Computed values

r²SCAN predicts that hexagonal C4GeTa4W [P-6m2, No. 187] has a volume of 12.1 Å³/atom. r²SCAN gives orthorhombic GeK2O3 [Cmc2_1, No. 36] a volume of 18.1 Å³/atom. r²SCAN+rVV10 gives orthorhombic As2BaK2Sr [Pmc2_1, No. 26] a volume of 34.8 Å³/atom. r²SCAN predicts that tetragonal O4TcV [I4_1md, No. 109] has a volume of 10.4 Å³/atom. r²SCAN predicts that hexagonal GaNi2Y [P6_3/mmc, No. 194] has a volume of 16.3 Å³/atom. r²SCAN predicts that rhombohedral Co5Fe4Ga [R-3m, No. 166] has a volume of 11.5 Å³/atom. r²SCAN+rVV10 predicts that hexagonal Be3CuNa2P3 [P6_3/mmc, No. 194] has a volume of 15.2 Å³/atom. r²SCAN gives cubic CsNa2Sb [Fm-3m, No. 225] a volume of 32.8 Å³/atom. r²SCAN gives V4C2N [P2/c] (no spin) a volume of 9.9 Å³/atom. r²SCAN predicts that orthorhombic F4KY [Cmcm, No. 63] has a volume of 19.7 Å³/atom. Experimentally, F4KY (P32) has a volume of 16.39 Å³/atom (293 K, diffraction). r²SCAN+U gives orthorhombic CeNb3O9 [Ima2, No. 46] a volume of 14.0 Å³/atom. r²SCAN gives Cu3PdO4 [C2/c] a volume of 11.2 Å³/atom.